Simulation summary

## rhombohedral Gd₃GaO₆ (space group R3, rhombohedral)
r²SCANh results
V/N: 13.5 Å^3/atom
experiment: Gd3GaO6 (Cmc21): volume 13.89 Å³/atom (diffraction)